Simulation summary

## H in Cu with 100 ppm Y at 150 °C
DFT-PBE results
energy barrier to migration: 0.355 eV
binding energy at the trapping site: 0.215 eV

## TlYS2 (R-3m), (0001) surface
HSE06, with the vacuum from r²SCAN+rVV10 results
HSE06 E_vac − E_VBM at the most stable surface: 4.15 eV
depth of the HSE06 conduction band minimum below the vacuum level: 2.10 eV

## SrSm2S2F4 (C2/m)
PBEsol, for its lowest face results
surface formation energy per unit area: 0.51 J m-2

## Ce2Th3N6H2 (0001) (R-3m)
r²SCAN+rVV10 results
specific surface energy: 0.68 J m-2

## CeRh6Si4 (P-6m2)
DFT (r2SCAN) results
remark: the magnetic order is undecided
magnetization M: 0.00 μB per atom

## TbNiZn (Cmcm)
DFT (r2SCAN) results
cell volume per atom: 18.3 Å3/atom

## orthorhombic molybdenum digermanide
DFT (r2SCAN) results
cell volume per atom: 15.7 Å3/atom
observed: volume 15.65 Å³/atom (diffraction)

## Si: silicon with 1 As and 1 B added, and 1 Si removed, in charge state −1, structure 9a3446
PBEsol results
total energy change from the initial state: -0.76 eV

## BaGa2SiTe6 (010) (C2/c)
r²SCAN+rVV10 results
specific surface energy: 0.31 J m-2

## Pt2CuGa (001) (P4/mmm)
DFT (r2SCAN) results
WF: 4.17 eV

## RhIrCu2 (R-3m)
DFT (r2SCAN) results
cell volume per atom: 13.0 Å3/atom

## Cs6Gd4O9 (P-3)
DFT (r2SCAN) results
magnetization M: 0.00 μB per atom